[DFT (PBE)] HfNiSi2 (Pmn2_1), uniaxially strained by +0.75% along [100]: density of states within about 0.2 eV of the Fermi level = 0.285 states/eV per atom, energy relative to the unstrained cell = 0.355 meV/atom, uniaxial stress, positive in tension = 1.265 GPa
[DFT (PBE)] PbCaRu2O6 (I-42m): density of states within about 0.2 eV of the Fermi level = 0.569 states/eV per atom, spin polarisation near the Fermi level = -39.02 %, largest spin moment on one atom = 1.186 μB
[DFT (PBEsol)] NiHgPb4 (I422): density of states within about 0.2 eV of the Fermi level = 0.479 states/eV per atom
[PBE+D3(BJ)] CsTlBr3 (Pm-3m): density of states within about 0.2 eV of the Fermi level = 0.230 states/eV per atom
[vdW-DF-cx] AuGa3 (Pm-3n) (remark: doubtful): density of states within about 0.2 eV of the Fermi level = 0.434 states/eV per atom
[WC] Co2GaAl (P4/mmm), +3% uniaxial strain along [110]: density of states within about 0.2 eV of the Fermi level = 0.540 states/eV per atom, mean Fermi velocity = 2.487 10⁵ m/s
[revPBE] V2SbPSe6, sheet: density of states within about 0.2 eV of the Fermi level = 0.782 states/eV per atom, spin polarisation near the Fermi level = 99.53 %, largest spin moment on one atom = 1.866 μB
[DFT (r2SCAN)] SbAlPAs (Pmm2): density of states within about 0.2 eV of the Fermi level = 0.231 states/eV per atom, mean Fermi velocity = 5.963 10⁵ m/s
[DFT (PBEsol)] Zn3Bi2 (Pn-3m) (remark: doubtful): density of states within about 0.2 eV of the Fermi level = 0.282 states/eV per atom
[DFT (r2SCAN)] CeMo2CSi2 (P4/mmm), biaxially strained by +0.5% in the (110) plane (remark: doubtful): density of states within about 0.2 eV of the Fermi level = 0.732 states/eV per atom
[DFT (PBE)] L12-ordered PtFe3: density of states within about 0.2 eV of the Fermi level = 1.122 states/eV per atom, spin polarisation near the Fermi level = -60.99 %, largest spin moment on one atom = 2.720 μB [experiment: ordered moment = 2.7 μB (for Fe)]
[DFT (PBE)] HfZrTiN3 (Imm2), biaxially strained by +1.6% in the (001) plane: density of states within about 0.2 eV of the Fermi level = 0.408 states/eV per atom, energy relative to the unstrained cell = 8.644 meV/atom, mean in-plane stress, positive in tension = 7.754 GPa
[revTPSS] InGaPBi (Pmm2), in the InAlPBi lattice (remark: doubtful): density of states within about 0.2 eV of the Fermi level = 0.115 states/eV per atom
[DFT (PBE)] Ce2Cl3Br3 (Pm), uniaxially strained by -1.2% along [010]: density of states within about 0.2 eV of the Fermi level = 1.496 states/eV per atom, spin polarisation near the Fermi level = 100 %, largest spin moment on one atom = 0.985 μB, energy relative to the unstrained cell = 0.151 meV/atom, uniaxial stress, positive in tension = -0.314 GPa
[DFT (PBEsol)] B2 YZn (Pm-3m): density of states within about 0.2 eV of the Fermi level = 1.131 states/eV per atom, mean Fermi velocity = 3.028 10⁵ m/s
[DFT (PBE)] Sr2BiNbO6 (P4/mmm): density of states within about 0.2 eV of the Fermi level = 0.128 states/eV per atom